First-principles data

monoclinic Al1 As2 In2 P1 (Cm)
functional: HSE06
volume: 25.5 Å³/atom

orthorhombic Al3 Ga1 P1 Sb3 (Amm2)
functional: HSE06
volume: 26.9 Å³/atom

cubic Ni1 Sn2 (Fm-3m)
functional: PET-OMat-S (machine-learned potential)
volume: 20.7 Å³/atom

tetragonal Mg1 O2 Zn1 (I4₁/amd), pressurized to 7.5 GPa
functional: PET-OMAD-S (machine-learned potential)
volume: 9.2 Å³/atom

rhombohedral Al2 As1 In3 Sb4 (R3m), pressurized to 0.5 GPa
functional: HSE12
volume: 30.8 Å³/atom

TiWCoCu (Pmmm)
functional: r2SCAN
volume: 13.2 Å³/atom

triclinic In2 Se5 Sn1 (P1)
functional: HISS
volume: 33.5 Å³/atom

monoclinic Br2 I3 In1 K4 (C2/m)
functional: r2SCAN+D4
volume: 40.8 Å³/atom

cubic Mo1 Nb6 Sn1 (Pm-3)
functional: r2SCAN+SOC
volume: 18.1 Å³/atom

cubic Ir1 Ta3 (Pm-3n)
functional: r2SCAN
volume: 17.0 Å³/atom

cubic Y1 Zn2 (Fd-3m)
functional: mBEEF
volume: 19.1 Å³/atom

monoclinic Cd2 Hg1 Te4 Zn1 (Pm)
functional: r2SCAN
volume: 33.6 Å³/atom

orthorhombic Au5 Ti1 (Cmmm)
functional: EAM (force field)
volume: 17.3 Å³/atom

NbMo3Al4 (Pm)
functional: r2SCAN+rVV10
volume: 15.4 Å³/atom

trigonal Cd2 O3 Sr1 (P-3m1)
functional: PBEsol
volume: 14.1 Å³/atom

hexagonal O2 Rb1 Sc1 (P6₃/mmc), pressurized to 1.5 GPa
functional: r2SCAN
volume: 14.4 Å³/atom
experiment: O2 Rb1 Sc1 (P63/mmc) at ambient pressure: volume = 14.63 Å³/atom (diffraction)